Computed values

Crystal & Space group & Case & Theory & Result & measured \\
\hline
InMgCl3 & Pnma & - & r2SCAN+rVV10 & ρ_calc 3.26 g/cm3; signed distance to the hull of all other phases (positive above) 31 meV atom⁻¹; cohesive energy per atom 3.39 eV per atom & - \\
Al2Ir2Sr & I4/mmm & nonmagnetic calculation & DFT (r2SCAN) & volume 19 Å³ per atom & - \\
NbGaPbO6 & P312 & - & r2SCAN+rVV10 & formation energy per atom -2.0 eV per atom & - \\
10^20.55 cm⁻³ Ga-doped germanium grown at a temperature of 900 °C & - & - & HSE (25% exact exchange in Si, 33% in Ge) defect energies with mass action & log₁₀ of the free-hole density nh in cm⁻³ 20.55 & - \\
TlLa2 & I4/mmm & - & DFT (PBE) & volume 32 Å³ per atom & - \\
TiC on 1.8 nm HfO2 and 0.4 nm SiO2, oxygen plane with 2 N, contact plane with 4 Hf & - & - & VASP (PBE) & Vth -0.0583 V; channel carrier density ns 16.3 10¹²/cm²; Φm,eff 4.13 eV & - \\
La2Pt8B8H & P-1 & no spin & DFT (r2SCAN) & formation energy per atom -0.5 eV per atom & - \\
CdI & C2/m & (112) face & r2SCAN+D4 & surface energy σ 0.2 J/m2 & - \\
V6C2N & P-31m & - & DFT (r2SCAN) & ρ_calc 5.98 g/cm3; signed distance to the hull of all other phases (positive above) -2 meV atom⁻¹; cohesive energy per atom 6.09 eV per atom; DOS at the Fermi level 0.46 per eV per atom & - \\
Mn2LiO4 & P2/m & - & r2SCAN+U & volume 10 Å³ per atom & Mn2LiO4 (Fd-3m): volume 10.02 Å³/atom (diffraction) \\
AgPt7O16 & P-1 & - & DFT (r2SCAN) & ρ_calc 11.02 g/cm3; signed distance to the hull of all other phases (positive above) 38 meV atom⁻¹; cohesive energy per atom 4.17 eV per atom; DOS at the Fermi level 0.16 per eV per atom & - \\
Ba3Si4H2 & R-3m & (0001) face & r2SCAN+rVV10 & workfunction 3.2 eV & - \\
AlCuSiTe4 & I-4 & - & r2SCAN+rVV10 & magnetic moment 0.0 μ_B/atom & - \\
Rh3La2BaSi3 & Pmmn & (001) face & r2SCAN+rVV10 & workfunction 2.5 eV & - \\
AuCaSb & P6_3/mmc & (0001) face & DFT (PBE) & surface energy σ 0.6 J/m2 & - \\
V2GaK3O8 & P-3m1 & - & DFT (r2SCAN) & volume 14 Å³ per atom & - \\